DFT results

[the learned potential PET-MAD, at its own relaxed structure and not DFT's] Mg9N2Te6 in P1: equilibrium volume predicted by a machine-learned interatomic potential = 29.27 Å³ per atom, E_f (MLIP energies, MLIP-relaxed geometries) = -0.867 eV atom⁻¹, formation energy with respect to competing phases, with relaxations and energies from the same ML interatomic potential = 170 meV atom⁻¹
[the learned potential PET-MAD, at its own relaxed structure and not DFT's] yttrium(III) telluride in No. 167: equilibrium volume predicted by a machine-learned interatomic potential = 35.97 Å³ per atom, E_f (MLIP energies, MLIP-relaxed geometries) = -1.684 eV atom⁻¹, formation energy with respect to competing phases, with relaxations and energies from the same ML interatomic potential = 35 meV atom⁻¹
[the learned potential PET-MAD, at its own relaxed structure and not DFT's] zinc phosphide in No. 122: equilibrium volume predicted by a machine-learned interatomic potential = 18.04 Å³ per atom, E_f (MLIP energies, MLIP-relaxed geometries) = -0.227 eV atom⁻¹, formation energy with respect to competing phases, with relaxations and energies from the same ML interatomic potential = 67 meV atom⁻¹ [experimental value: Zn3P2 (P42/nmc): volume = 18.59 Å³/atom (diffraction), formation enthalpy = -38 kcal/mol, or -0.33 eV/atom (298 K)]
[the learned potential PET-MAD, at its own relaxed structure and not DFT's] La2PtSe4 in No. 14: equilibrium volume predicted by a machine-learned interatomic potential = 25.72 Å³ per atom, E_f (MLIP energies, MLIP-relaxed geometries) = -1.762 eV atom⁻¹, formation energy with respect to competing phases, with relaxations and energies from the same ML interatomic potential = 25 meV atom⁻¹